compound; space group; case; lab value; method; remark; conduction band minimum below the vacuum level [eV]
RbEr₂Cu₃S₅(001) surface; Cmcm, No. 63; S termination above Er, from the bulk band edges; -; r²SCAN; 4f levels left out; 2.62
strontium zirconium oxide(110) surface; Cmcm, No. 63; 2 O termination above O, from the bulk band edges; -; r²SCAN; -; 2.23
DyMoO₄Cl(100) surface; C2/m, No. 12; O termination above Cl and Mo, from the bulk band edges; -; HSE06; 4f levels left out; 5.88
wurtzite GaN; P63mc; (10-10) surface, ending in GaN over GaN, from the bulk band edges; electron affinity = 4.06 eV ((10-10) face, scanning tunnelling spectroscopy in vacuum); HSE06; -; 3.19
Sr₂MgBiSb(100) surface; Cmc2₁, No. 36; Sr₂MgBiSb termination above Sr₂MgBiSb, from the bulk band edges; -; r2SCAN+rVV10; -; 2.86
Ca₂Ni₃O₈(310) surface; C2/m, No. 12; O termination above O and Ni, from the bulk band edges; -; HSE06; -; 4.19
stannite-type Cu₂CdSnTe₄(110) surface; -; Cu₂Te₂ termination above CdSnTe₂, from the bulk band edges; -; HSE06; -; 4.89
C8H6Br2CdN4; Cmcm; (011) surface, ending in 2 H over 4 H, from the bulk band edges; -; r2SCAN+rVV10; -; 4.50
PtSi₃P₂(014) surface; P1, No. 1; Si₀.₅P₀.₅ (out of PtSi₃P₂) termination above PtSi₃P₂, from the bulk band edges; -; HSE06; -; 4.68
AgRh(SO4)2; C2/m; (101) surface, ending in O over 3 O, from the bulk band edges; -; HSE06; -; 5.08
lead aluminate(100) surface; Ama2, No. 40; a half layer of PbO termination above AlO, from the bulk band edges; -; r²SCAN; -; 2.61
manganese(II) selenite(001) surface; P2₁/c, No. 14; O termination above Se, from the bulk band edges; -; r2SCAN+U; -; 2.19